| compound | symmetry | system | method | cell volume per atom [Å³/atom] | observed |
|---|---|---|---|---|---|
| CsB2F7 | P-1, no. 2 | - | DFT (PBEsol) | 18 | - |
| MgNiFeO4 | Imma | - | r²SCAN+U | 10 | - |
| Co2O(SO4) | I41/amd | - | r²SCAN+U+rVV10 | 11 | - |
| USrRa2O6 | P21/c, no. 14 | - | DFT (r2SCAN) | 18 | - |
| MoVCoO6 | P-421m, no. 113 | - | DFT (r2SCAN) | 10 | - |
| MnCs2Cl4F2 | I4/mmm, no. 139 | - | r²SCAN+U+rVV10 | 26 | - |
| TiCeBa2O6 | Fm-3m, no. 225 | - | DFT (r2SCAN) | 15 | - |
| TiMgLi2O4 | Imm2, no. 44 | - | r²SCAN+U | 9 | - |
| Au2PbP2 | Cmcm | - | r²SCAN+rVV10 | 21 | volume 20.64 Å³/atom (diffraction) |
| Hg6K2S7 | P-421m, no. 113 | - | HSEsol | 26 | - |
| Ti4ScC5 | I4/m, no. 87 | - | DFT (PBE) | 11 | - |
| Tl2S | P-3 | - | r²SCAN+rVV10 | 29 | Tl2S (R3): volume 28.71 Å³/atom (diffraction) |
| Rh5Te | P4/nmm, no. 129 | - | DFT (PBE) | 18 | - |
| AlGeSe | R-3m, no. 166 | - | r²SCAN+rVV10 | 24 | - |
| Re5VB3 | C2, no. 5 | no spin | DFT (r2SCAN) | 11 | - |
| Sn2ZnCuEu2 | P3m1, no. 156 | - | r²SCAN+rVV10 | 24 | - |